Task: estimate the HSE06 hybrid DFT result for columbite-type calcium metaniobate.
Answer: atomic volume 12.6 Å3/atom
When CaNb2O6 (Pbcn) is measured, the volume is 12.41 Å³/atom (diffraction).

Task: estimate the PBE+D3 result for orthorhombic vanadia (Pmmn).
Answer: atomic volume 12.9 Å3/atom
Experiment gives it a volume of 12.65 Å³/atom (diffraction).

Q: What does revPBE give for CsCl-type TmCd (Pm-3m)?
A: The atomic volume is 26.0 Å3/atom.
When it is measured, the volume is 24.21 Å³/atom (diffraction).

Task: estimate the B3LYP result for orthorhombic lanthanum indium oxide (Pnma).
Answer: atomic volume 14.5 Å3/atom
Measurements on it find a volume of 13.97 Å³/atom (295 K, diffraction).

Task: estimate the revPBE result for nickel thiophosphate (NiPS₃) (C2/m) (remark: it relaxed far from the starting structure).
Answer: atomic volume 27.0 Å3/atom

Task: estimate the vdW-DF3-opt2 result for Cr2SiO4 (Fddd).
Answer: atomic volume 10.8 Å3/atom
Measurements on it find a volume of 10.89 Å³/atom (diffraction).

Task: estimate the r2SCAN meta-GGA result for B20 MnSi (P213).
Answer: atomic volume 11.8 Å3/atom
Experiment gives it a volume of 11.82 Å³/atom (diffraction).

Task: estimate the r²SCAN+D4 result for delafossite copper(I) aluminate (R-3m).
Answer: atomic volume 9.8 Å3/atom
Measurements on it find a volume of 10.04 Å³/atom (diffraction).

Task: estimate the r²SCAN+D3 result for Ruddlesden-Popper Ba₂ZrS₄.
Answer: atomic volume 27.6 Å3/atom

Task: estimate the rVV10 result for rock-salt LaS (Fm-3m).
Answer: atomic volume 26.0 Å3/atom
As measured, LaS (Fm-3m) has a volume of 25.08 Å³/atom (diffraction).

Q: What does BLYP give for cubic calcium difluoride?
A: The atomic volume is 14.2 Å3/atom.
When it is measured, the volume is 13.58 Å³/atom (diffraction).

Task: estimate the r2SCAN meta-GGA result for cubic Laves phase yttrium dialuminide.
Answer: atomic volume 20.2 Å3/atom